crystal, space group, theory, formation energy per atom [eV/atom], measured
monoclinic LuYSnI2, P2/m, DFT (r2SCAN), -1.24, -
LaFeSbO6, P1, DFT (r2SCAN), -2.18, -
BiTeI, P3m1, HSE06+D3, -0.37, "formation enthalpy = -82.58 kJ/mol (298 K, EMF data of Aliev and Babanly 2008)"
K2Cd3Te4, P42/mcm, r2SCAN+rVV10, -0.77, -
Fe(OH)2, P-3m1, r2SCAN+rVV10, -1.14, "formation enthalpy = -137.2 kcal/mol, or -1.19 eV/atom (C6 type, 298 K)"
TaCo3BeB, P6/mmm, DFT (r2SCAN), -0.23, -
monoclinic CaNiF5, C2/m, r2SCAN+U, -2.87, -
tetragonal NpCoB4, I4/mmm, DFT (r2SCAN), -0.52, -
tetragonal KMn2PS, I4mm, r2SCAN+rVV10, -0.96, -
orthorhombic Cs2PtICl3, Amm2, hybrid DFT (HSE06), -1.44, -
tetragonal Na2MgZnP2, P-4m2, HSEsol, -0.60, -
KLiS2O7, P2, hybrid DFT (HSE06), -1.68, -